DFT results

KScO$_{2}$ (#166) by HSE06 => calculated lowest direct bandgap 5.90 eV
Co$_{2}$As$_{2}$O$_{7}$ (#14) by HSE06 => calculated lowest direct bandgap 3.04 eV
B$_{6}$AsP$_{5}$ (#156) by HSE06 => calculated lowest direct bandgap 3.39 eV, bandgap calculated with spin–orbit coupling (SOC) 1.54 eV
Ag2AlBSe4 (I-4) by HSE06 => calculated lowest direct bandgap 2.41 eV, bandgap calculated with spin–orbit coupling (SOC) 2.34 eV, crystallographic density D$_{x}$ 5.39 g/cm^3, signed distance to the hull of all other phases (positive above) 32 meV/atom
Se$_{8}$S (#152) by r2SCAN => calculated lowest direct bandgap 0.65 eV
ordered MgSiAs$_{1.5}$P$_{0.5}$ (#5) by r2SCANh => calculated lowest direct bandgap 1.96 eV, crystallographic density D$_{x}$ 3.31 g/cm^3, signed distance to the hull of all other phases (positive above) 2 meV/atom
CsAg$_{7}$Bi$_{8}$F$_{32}$ (#44) by r2SCAN0 => calculated lowest direct bandgap 5.73 eV, crystallographic density D$_{x}$ 6.89 g/cm^3, signed distance to the hull of all other phases (positive above) 38 meV/atom
Na$_{2}$ReN$_{3}$ (#36) by HSE06 => calculated lowest direct bandgap 2.85 eV, bandgap calculated with spin–orbit coupling (SOC) 2.56 eV
β′-MoO$_{3}$ by HSE06 => calculated lowest direct bandgap 2.83 eV; vs expt.: MoO3 (orthorhombic alpha-MoO3, Pnma): smallest direct gap = 3.2 eV (nanostructure, diffuse reflectance spectroscopy)
HgIr$_{2}$Se$_{4}$ (#227) by r2SCANh => calculated lowest direct bandgap 1.35 eV, bandgap calculated with spin–orbit coupling (SOC) 1.22 eV, crystallographic density D$_{x}$ 9.76 g/cm^3, signed distance to the hull of all other phases (positive above) -9 meV/atom
Zn$_{2}$SI$_{2}$ (#156) by HSE06 => calculated lowest direct bandgap 1.07 eV
Nb(S$_{2}$)(P$_{2}$S$_{6}$) (#64) by HSE06 => calculated lowest direct bandgap 2.31 eV, bandgap calculated with spin–orbit coupling (SOC) 2.25 eV